DFT results

According to r2SCAN+rVV10, CaTlSCl (space group R3m) has a directional harmonic mean hole mass ⟨1/m_h*⟩⁻¹ of 0.706 mₑ, a Voigt–Reuss–Hill shear modulus of 14.06 GPa, a Hill-averaged Young's modulus of 36.07 GPa, a second-order elastic constant C11 of 55.31 GPa and a second-order elastic constant C12 of 20.03 GPa.

At the rVV10 level, Ni incorporated on the Ir sublattice (Ni_Ir) in TiIrCoAl (space group P4mm) (1 in 8) (remark: doubtful: it includes the strain energy of another functional's geometry) shows an energy of substitution of 0.7 eV.

According to rev-vdW-DF2, delta-GaSe has a ΔH_f of -0.6 eV/atom. As measured, GaSe (phase not stated) has a formation enthalpy of -158.99 kJ/mol (298 K).

According to HSE06, a neutral Ti vacancy (site 1 of 3) in ZrTi3Pt4Si4 (space group Pm) (24-atom cell) has an electronic DOS in a window of about ±0.4 eV centered on the Fermi energy of 0.341 states/eV per atom.

According to r²SCAN, Si incorporated on the Al sublattice (Si_Al) (site 3 of 3) in In2Al5Sb7 (space group I-4m2) (1 in 10) has an energy of substitution of 1.8 eV.

According to PET-OMat-S (machine-learned potential), an IrCo6Ni5(001) slab (space group Immm) (15.7 Å film) has a surface energy per unit area of 2.5 J m-2.

At the LDA level, a substitutional Ir impurity (Ir_Al) in Al (space group I4/mmm) (6.25% Ir) shows an electronic DOS in a window of about ±0.4 eV centered on the Fermi energy of 0.397 states/eV per atom.

At the r²SCAN level, a neutral B monovacancy (V_B) (site 1 of 3) in Ga2Al2B3P7 (space group Cm) (42-atom cell, from the pure elements) shows a formation energy E_f of 2.8 eV.

At the TPSS level, Yb4H4BrCl3 (space group I4mm) (remark: doubtful: it includes the strain energy of another functional's geometry) shows an alloy formation enthalpy from the P4/nmm parent compounds YbHCl and YbHBr of 11.05 meV per atom.

At the r²SCAN level, S incorporated on the Se sublattice (S_Se) (site 2 of 2) in Ca2MgSe3 (space group Immm) (1 in 15) shows a cell parameter a of 4.065 angstrom, a cell parameter along the b axis of 5.821 angstrom, a cell length c of 12.21 angstrom, a mean dopant-site bond length (CN = 6) of 2.829 angstrom and a change in cell volume per atom of -0.847 %.

At the r²SCAN level, a neutral Si-on-Co antisite (Si_Co) in Fe3CoSi4 (space group R3) (32-atom cell, from the pure elements) (remark: doubtful) shows a formation energy E_f of 2.2 eV.

According to r²SCAN, a GaTaO4(100) slab (space group C2/m) (12.0 Å film) has an IP of 4.8 eV.

At the HSE06 level, a Rb2LiCrBr6(10-10) slab (space group P-3m1) (6.3 Å film) shows a ⟨d_NN⟩ of 2.721 angstrom, a z_max − z_min of the slab's atomic positions of 3.993 angstrom and a min. internuclear distance of 2.514 angstrom.

According to r2SCAN+rVV10, a neutral Se vacancy (site 1 of 2) in Pd3Se4 (space group R-3m) (28-atom cell) has an electronic DOS in a window of about ±0.4 eV centered on the Fermi energy of 0.468 states/eV per atom.

At the HSE06 level, a FeIrCo4(110) slab (space group Pmmm) (6.2 Å film) (remark: not the ground state) shows a calculated electronic band gap of 0.0 eV.

At the r²SCAN level, a neutral In vacancy (site 2 of 2) in In3GaAl2Sb6 (space group P2) (24-atom cell, from the pure elements) shows a formation energy E_f of 2.7 eV.

At the r2SCAN+SOC level, the (001) surface of Ti5Ru6Sb (space group Immm) (13.0 Å film) (remark: doubtful: it includes the strain energy of another functional's geometry) shows a surface energy per unit area of 2.9 J m-2.

According to HSE06, Sc2TiZn3 (space group P4/mmm) has a calculated electronic band gap of 0.0 eV.

According to HSE06, Cd incorporated on the Ag sublattice (Cd_Ag) in AgAlS2 (space group P3m1) (1 in 9) has a calculated max. energy gap near E_F of 2.445 eV and a calculated energy gap between occupied and unoccupied states of 0.000 eV. In the lab, undoped AgAlS2 (chalcopyrite, I-42d) shows a band gap of 3.13 eV.

At the DSH level, Ag incorporated on the Ti sublattice (Ag_Ti) in TiO2-II (space group Pbcn) (1 in 8) shows a calculated max. energy gap near E_F of 1.884 eV, a calculated energy gap between occupied and unoccupied states of 1.723 eV, a total spin magnetic moment of the cell of 1 Bohr magnetons and a maximum atom-resolved spin moment of 0.371 Bohr magnetons. As measured, TiO2 (Pbcn) has a band gap of 3.18 eV (powder, nanostructure, valence-loss EELS and UV-VIS diffuse reflectance).

At the r²SCAN level, a RhPt4Al5(101) slab (space group P4/m) (11.3 Å film) shows a WF of 4.6 eV.

According to N12-SX, Sb incorporated on the Bi sublattice (Sb_Bi) (site 1 of 2) in a sheet of ordered Sn0.5Ge0.5Bi2Te4 (12.5% Sb) has an IP of 5.0 eV.

According to HSE06+D3(BJ), a sheet of InGeTe (space group R-3m) (2 layers) has a calculated electronic band gap of 0.4 eV.

According to r²SCAN, a Ru5Pt(11-20) slab (space group P-6m2) (6.8 Å film) has a ⟨d_NN⟩ of 2.547 angstrom, a z_max − z_min of the slab's atomic positions of 5.394 angstrom and a min. internuclear distance of 2.472 angstrom.